Simulation summary

Formula & Symmetry & System & Functional & Remark & Result & measured \\
\hline
Pt2BiP3 & P21 & - & PET-OMat-S (machine-learned potential) & - & polycrystalline shear wave velocity 2.609 km s⁻¹; Debye temperature (elastic) 328.2 K & - \\
dhcp Co & - & (0001) surface, 9.9 Å film & DFT-PBE & - & workfunction 5.07 eV & Co (hcp, P63/mmc): work function 5.1 eV ((0001) face, 300 K, photoemission) \\
cubic Laves phase Pd$_2$Sr & - & neutral H at an interstitial site (H$_{i}$), 24-atom cell & DFT-PBEsol & - & N(E) within ~0.4 eV of E$_F$ 0.450 states/eV per atom & - \\
B2 CoHf & Pm-3m & (110) surface, 8.9 Å film & DFT-PBE & - & N(E) within ~0.2 eV of E$_F$ 0.707 states/eV per atom; highest spin magnetic moment among all atomic sites 0.590 μB & - \\
ordered W$_{0.5}$Mo$_{0.5}$Te$_2$ & P-6m2 & neutral Te interstitial (Te$_{i}$), under -1.5% of biaxial strain in the (0001) plane, 24-atom cell, from the pure elements & DFT-r2SCAN & doubtful: it includes the strain energy of another functional's geometry & formation energy 4.67 eV & - \\
InGa3O6 & R3 & - & DFT-PBE & - & a-axis length 5.189 Å; c-axis length 13.88 Å & - \\
Na2CuF4 & P21/c & - & DFT-PBEsol & - & net spin moment 0.14 μB/atom & - \\
L12 NiAu3 & Pm-3m & (111) surface, 9.1 Å film & DFT-PBEsol & - & surface energy per unit area 1.17 J m⁻² & - \\
α-PbO & P4/nmm & 2D sheet, 3 layers & rev-vdW-DF2 & - & cleavage energy E$_{cl}$ 0.29 J m⁻² & - \\
Cu2InAlO4 & P-3m1 & - & DFT-PBEsol & - & conduction-band effective mass 0.54 m_e & - \\
ZrTi7N4 & Amm2 & (010) surface, 10.5 Å film & DFT-PBE & - & surface energy per unit area 2.26 J m⁻² & - \\
B27 TiSi & - & neutral Ti-on-Si antisite defect (TiSi), 32-atom cell & DFT-PBEsol & - & N(E) within ~0.4 eV of E$_F$ 0.546 states/eV per atom & - \\